Calculated properties

According to PET-MAD-S 1.6 (machine-learned potential), orthorhombic MgS4Ta2 (Imm2, #44) (4 GPa) has an average volume per atom of 17.7 A^3/atom.
According to HSE06, monoclinic BiGaO8Ta2 (Cm, #8) has an average volume per atom of 12.5 A^3/atom.
According to PBEsol, hexagonal BiGeK (P63mc, #186) has an average volume per atom of 33.4 A^3/atom.
At the r2SCAN level, pre-perovskite O3PbTi (I4/m, #87) (under uniaxial strain of -2.4% in the [001] direction) shows an average volume per atom of 14.7 A^3/atom. When unstrained O3PbTi (I4/m) is measured, the volume is 14.65 Å³/atom (293 K, diffraction).
According to PBEsol, hexagonal Al3Pt2 (P63/mmc, #194) has an average volume per atom of 17.0 A^3/atom.
According to r2SCAN, orthorhombic MoN2Ta (Pmm2, #25) (Pmm2 chemical order, 50% hetero-pairs) has an average volume per atom of 10.4 A^3/atom.
According to WC, β-HgS (under uniaxial strain of -3.6% in the [111] direction) has an average volume per atom of 25.3 A^3/atom. When unstrained HgS (F-43m) is measured, the volume is 25.05 Å³/atom (diffraction).
According to r2SCAN+D3(BJ), C10H12N2O8S2 (P-1) (-1% biaxial strain in the (001) plane) has an average volume per atom of 10.0 A^3/atom. Experiment gives unstrained C10H12N2O8S2 (P-1) a volume of 10.53 Å³/atom (diffraction).
At the MACE-MPA-0 (machine-learned potential) level, tetragonal Fe4Ni5 (I4/mmm, #139) shows an average volume per atom of 11.4 A^3/atom.
According to PBEsol, orthorhombic BiIn2Se (Imma, #74) has an average volume per atom of 27.2 A^3/atom.
At the Stillinger-Weber (force field) level, monoclinic Cd3Se3Te2Zn2 (Cm, #8) shows an average volume per atom of 27.9 A^3/atom.
According to r2SCAN+rVV10, triclinic C10H6Se2 (P-1, #2) (1.5 GPa) has an average volume per atom of 10.6 A^3/atom. As measured, C10H6Se2 (P-1) at ambient pressure has a volume of 12.25 Å³/atom (298 K, diffraction).
At the PBEsol level, orthorhombic CrHf2N5Zr2 (Immm, #71) (FM state) shows an average volume per atom of 11.1 A^3/atom.
According to HSE06, chalcopyrite AgGaSe2 (4 GPa) has an average volume per atom of 23.6 A^3/atom. Measurements on AgGaSe2 (I-42d) at ambient pressure find a volume of 24.42 Å³/atom (diffraction).
According to r2SCAN, monoclinic CoNiPdPt (P2/m, #10) has an average volume per atom of 13.3 A^3/atom.
At the r2SCAN level, WTi2Mo2C5 (R3m) (-3.6% biaxial strain in the (0001) plane) shows an average volume per atom of 9.9 A^3/atom.
According to HSE06, orthorhombic Au2V (Cmcm, #63) (+2.4% biaxial strain parallel to (010)) has an average volume per atom of 17.6 A^3/atom. Experiment gives unstrained Au2V (Cmcm) a volume of 15.93 Å³/atom (diffraction).
According to PET-MAD-S 1.6+D3(BJ) (machine-learned potential), orthorhombic AsHf2KO6 (Amm2, #38) (9 GPa) has an average volume per atom of 13.1 A^3/atom.
According to r2SCAN, orthorhombic inverse perovskite Ca3OSi (Pnma, #62) has an average volume per atom of 20.9 A^3/atom. Experimentally, Ca3OSi (Pnma) has a volume of 20.98 Å³/atom (diffraction).
At the MACE-MPA-0 (machine-learned potential) level, In4GeTe3 (I4/mmm) shows an average volume per atom of 29.4 A^3/atom.
At the BEEF-vdW level, cubic SiV6W (Pm-3, #200) shows an average volume per atom of 13.7 A^3/atom.
At the HSE12 level, tetragonal In3Pt (I4/mmm, #139) shows an average volume per atom of 20.8 A^3/atom.
According to LDA, rhombohedral GeSeSnTe (R3m, #160) (+2% biaxial strain parallel to (10-10)) has an average volume per atom of 26.2 A^3/atom.
According to r2SCAN+rVV10, tetragonal CSe2 (P42/mnm, #136) (initialized in the P41212 phase) has an average volume per atom of 29.9 A^3/atom.
At the r2SCAN level, SnGePb4 (Cm) shows an average volume per atom of 37.3 A^3/atom.
At the PET-OMAD-S+D3(BJ) (machine-learned potential) level, triclinic C11H20N2O3 (P1, #1) shows an average volume per atom of 8.0 A^3/atom. As measured, C11H20N2O3 (P1) has a volume of 8.64 Å³/atom (298 K, diffraction).
According to SevenNet-0 (machine-learned potential), YSi2 (P6/mmm) has an average volume per atom of 19.3 A^3/atom. In the lab, it shows a volume of 17.53 Å³/atom (diffraction).
According to r2SCAN, cubic BiCa2O6Sc (Fm-3m, #225) has an average volume per atom of 13.7 A^3/atom.
According to SevenNet-0 (machine-learned potential), orthorhombic AsGa2In3Sb4 (Imm2, #44) has an average volume per atom of 32.5 A^3/atom.
At the PBEsol level, pyrochlore Bi2Sn2O7 (Fd-3m) (+2% biaxial strain in the (110) plane) shows an average volume per atom of 14.0 A^3/atom.
At the PBEsol level, hexagonal AsAuN2Ti4 (P-6m2, #187) shows an average volume per atom of 12.8 A^3/atom.
At the r2SCAN level, MnAu4Mg3 (I4/mmm) (+2.25% biaxial strain in the (001) plane) shows an average volume per atom of 17.3 A^3/atom.